DFT results

1. SrCsSb in P6₃/mmc, No. 194: DFT (PBEsol) (remark: without LO-TO splitting) ω_max(Γ) 108 cm⁻¹
2. Mn3Bi in Cmcm: MACE-MPA-0 (machine-learned potential) (remark: without LO-TO splitting) ω_max(Γ) 200 cm⁻¹
3. ordered Hg₀.₅Zn₀.₅Se in P6₃mc, No. 186: DFT (PBEsol) (remark: without LO-TO splitting) ω_max(Γ) 226 cm⁻¹
4. Co₂La₂O₅ in Pbam, No. 55: MACE-MPA-0 (machine-learned potential) (remark: doubtful: it relaxed to a cell whose proportions differ from the given one's by over 8%; without LO-TO splitting) ω_max(Γ) 449 cm⁻¹
5. In₃Ag₂Au₄ in C2/m, No. 12: PET-OMAD-S (machine-learned potential) (remark: without LO-TO splitting) ω_max(Γ) 166 cm⁻¹
6. MgCu2F8 in I422: PET-MAD-S 1.6 (machine-learned potential) (remark: without LO-TO splitting) ω_max(Γ) 647 cm⁻¹
7. Cu₃V in Pm3̄m, No. 221: PET-OMat-S (machine-learned potential) (remark: without LO-TO splitting) ω_max(Γ) 235 cm⁻¹
8. PbSnCdBeP₄ in I4̄, No. 82: MACE-MPA-0 (machine-learned potential) (remark: without LO-TO splitting) ω_max(Γ) 525 cm⁻¹
9. CO2 in Pbcn: vdW-DF3-opt2 (remark: without LO-TO splitting) ω_max(Γ) 2400 cm⁻¹ [expt.: CO2 (alpha-CO2 (cubic), Pa-3): highest zone-centre phonon = 2344 cm⁻¹ (film, 65 K, infrared transmission spectroscopy)]
10. Pd6AuCu2Sn3 in Pmmm, -0.75% biaxial strain in the (010) plane: DFT (PBEsol) (remark: without LO-TO splitting) ω_max(Γ) 207 cm⁻¹
11. Al₃Ni₃MoNb in Pmm2, No. 25: MACE-MPA-0 (machine-learned potential) (remark: without LO-TO splitting) ω_max(Γ) 345 cm⁻¹
12. Sc5As4Se in I4/m: PET-OMAD-S (machine-learned potential) (remark: without LO-TO splitting) ω_max(Γ) 251 cm⁻¹
13. Hg₂Zn₂SSe₂Te in Amm2, No. 38: Stillinger-Weber (force field) (remark: without LO-TO splitting) ω_max(Γ) 402 cm⁻¹
14. InTlK₂Sb₂ in Cm, No. 8: DFT (LDA) (remark: without LO-TO splitting) ω_max(Γ) 155 cm⁻¹
15. Hf2SnTe6 in C2/m: rVV10 (remark: without LO-TO splitting) ω_max(Γ) 159 cm⁻¹
16. Zn₂PbMgSe₂S₂ in Cm, No. 8: DFT (r2SCAN) (remark: without LO-TO splitting) ω_max(Γ) 322 cm⁻¹